Computed values

Crystal & Space group & Case & measured & Method & Volume [Å³ per atom] \\
\hline
hexagonal diamond Si & - & (11-20) biaxial strain, ε = +2% & unstrained Si (Fd-3m): volume = 20.02 Å³/atom (diffraction) & DFT (LDA) & 20.4 \\
InAlSb2 & R3m & +0.8% uniaxial strain along [11-20] & - & PET-OMAD-S (machine-learned potential) & 31.9 \\